Within DFT (PBEsol), a (010)-oriented Ge1 N4 Si2 surface (P2<sub>1</sub>/m, No. 11) (7.4 Å thick film) is found to have an electron affinity of 4.9 eV.

a (11-20)-oriented LiNbO3-type LiTaO<sub>3</sub> surface (7.8 Å thick film) was studied in revPBE, where its electron affinity equals 3.6 eV.

Within PBE0@PBE, a (010)-oriented O5 Ta2 surface (Cmmm, No. 65) (12.9 Å thick film) is found to have an electron affinity of 3.7 eV. Experimentally, O5 Ta2 (phase not stated) has an electron affinity of 3.3 eV.

Within DFT (PBE), a (010)-oriented Bi1 Ge2 Sb1 Te5 surface (Cm, No. 8) (9.3 Å thick film) is found to have an electron affinity of 4.5 eV.

Within DFT (PBE), the (001) surface of Ruddlesden-Popper Ba2SnO4 (I4/mmm) (19.9 Å film) is found to have an electron affinity of 1.1 eV.

Within r2SCAN+D3(BJ), the (100) surface of In2O3 (C2/m) (17.4 Å film) is found to have an electron affinity of 5.3 eV. In the lab, In2O3 (Ia-3) shows an electron affinity of 4.3 eV.

a (100)-oriented β-Ga<sub>2</sub>O<sub>3</sub> surface (C2/m, No. 12) (17.9 Å thick film) was studied in PW91, where its electron affinity equals 4.8 eV. Experimentally, it has an electron affinity of 4 eV (single crystal, (100) face, photoemission spectroscopy).

a (110)-oriented chalcopyrite-type ZnGeP<sub>2</sub> surface (5.8 Å thick film) was studied in DFT (PBEsol), where its electron affinity equals 5.2 eV. As measured, ZnGeP2 (I-42d) has an electron affinity of 3.58 eV.

a (11-20)-oriented Ge1 Si2 Sn1 surface (P3m1, No. 156) (hydrogen-terminated film, 4.1 Å thick) was studied in DFT (PBE), where its electron affinity equals 2.8 eV.

The (11-20) surface of CdZnTe2 (P3m1) (4.4 Å film) was studied in DFT (PBEsol), where its electron affinity equals 3.1 eV.

Within HSE06 hybrid DFT, a free-standing 2D crystal of S1 Se1 W1 (P-3m1, No. 164) (4 monolayers) is found to have an electron affinity of 3.5 eV.

Within r2SCAN meta-GGA, a (111)-oriented Ge surface (hydrogen-terminated film, 16.4 Å thick) is found to have an electron affinity of 3.9 eV.